First-principles data

compound; symmetry; system; theory; remark; result; expt.
GaFe2C; No. 187; -; r2SCAN; -; "density of states within about 0.4 eV of the Fermi level 0.468 states/eV per atom; largest spin moment on one atom 1.611 μB"; -
NpAs2; Cmce; -; PBEsol; -; "density of states within about 0.4 eV of the Fermi level 1.917 states/eV per atom; spin polarisation near the Fermi level 84.72 %; largest spin moment on one atom 3.241 μB"; NpAs2 (ZrSiS type, P4/nmm): ordered moment = 1.45 μB (for Np)
Al3Sb2As; No. 63; -1.2% strain applied along the [001] axis; r2SCAN; -; "density of states within about 0.4 eV of the Fermi level 0.277 states/eV per atom; energy relative to the unstrained cell 0.950 meV/atom; uniaxial stress, positive in tension -1.250 GPa"; -
dimanganese nitride; No. 60; non-spin-polarized; optB88-vdW; -; density of states within about 0.4 eV of the Fermi level 1.335 states/eV per atom; -
Ni3CoMo4Si4; No. 6; -; optB88-vdW; -; density of states within about 0.4 eV of the Fermi level 0.772 states/eV per atom; -
Fe5Ge2; No. 72; (001)-plane biaxial strain: +2%, cell clamped out of plane; r2SCAN; doubtful: it relaxed to a cell whose proportions differ from the given one's by over 8%; "density of states within about 0.4 eV of the Fermi level 0.586 states/eV per atom; spin polarisation near the Fermi level -41.68 %; largest spin moment on one atom 2.881 μB; energy relative to the unstrained cell 10.50 meV/atom; mean in-plane stress, positive in tension 6.137 GPa"; -
GaCdZn2Rh8Sc4; No. 139; -; PBEsol; -; density of states within about 0.4 eV of the Fermi level 0.432 states/eV per atom; -
InZnAu6Sc8; No. 12; -; PBEsol; -; density of states within about 0.4 eV of the Fermi level 0.836 states/eV per atom; -
Mn2TaHf; No. 123; -; MGGAC; -; "density of states within about 0.4 eV of the Fermi level 0.724 states/eV per atom; spin polarisation near the Fermi level -48.03 %; largest spin moment on one atom 0.415 μB"; -
Al6Zn6ScY2; No. 69; -; LDA; -; density of states within about 0.4 eV of the Fermi level 0.293 states/eV per atom; -
Zn2Au2Ba3P4; No. 164; biaxially strained by -1% in the (0001) plane; optPBE-vdW; -; "density of states within about 0.4 eV of the Fermi level 0.170 states/eV per atom; mean in-plane stress, positive in tension -1.111 GPa"; -
Ru2Bi3ScO9; No. 12; -; HSE06; -; "density of states within about 0.4 eV of the Fermi level 0.092 states/eV per atom; spin polarisation near the Fermi level -69.66 %; largest spin moment on one atom 0.712 μB"; -
Mn2LaSr2O7; No. 107; ferromagnetic (100) sheets with alternating magnetization; SOGGA11; -; "density of states within about 0.4 eV of the Fermi level 0.168 states/eV per atom; largest spin moment on one atom 3.100 μB"; Mn2LaSr2O7 (bilayer Ruddlesden-Popper, tetragonal, type-A AFM, I4/mmm): ordered moment = 2.63 μB (for Mn, 20 K, single crystal neutron diffraction)
W8SiC3; No. 166; -; PBEsol; -; density of states within about 0.4 eV of the Fermi level 0.595 states/eV per atom; -
PdPtRhNb; No. 99; fixed CrRhPtPd cell; PBEsol; -; density of states within about 0.4 eV of the Fermi level 0.813 states/eV per atom; -
Pd18Ta2InCd3; No. 107; -; r2SCAN+SOC; -; density of states within about 0.4 eV of the Fermi level 0.580 states/eV per atom; -
Fe2Sr3O4Cl2; No. 139; -; LDA; -; "density of states within about 0.4 eV of the Fermi level 0.440 states/eV per atom; spin polarisation near the Fermi level -71.44 %; largest spin moment on one atom 2.976 μB"; ordered moment = 2.82 μB (for Fe)
ScPd2Ni; P4/mmm; no spin; r2SCAN; -; density of states within about 0.4 eV of the Fermi level 0.874 states/eV per atom; -
Ti2SSe3; P-1; -; rev-vdW-DF2; -; density of states within about 0.4 eV of the Fermi level 0.293 states/eV per atom; -
BiCu6SbSe8; No. 38; biaxially strained by +3.6% in the (001) plane; HSE06; doubtful: the average over energy may be far from the value at the Fermi level itself, and can even change the other way; density of states within about 0.4 eV of the Fermi level 0.405 states/eV per atom; -
PbAlAgO4; No. 82; -; HLE17; -; density of states within about 0.4 eV of the Fermi level 0.272 states/eV per atom; -
AlNiCeSi3; No. 63; -; PBEsol; -; density of states within about 0.4 eV of the Fermi level 0.861 states/eV per atom; -
W5Te8; C2/m; on the lattice of Cr5Te8; r2SCAN; -; density of states within about 0.4 eV of the Fermi level 0.618 states/eV per atom; -
InPt2Zr; No. 123; -; r2SCAN+SOC; -; density of states within about 0.4 eV of the Fermi level 0.633 states/eV per atom; -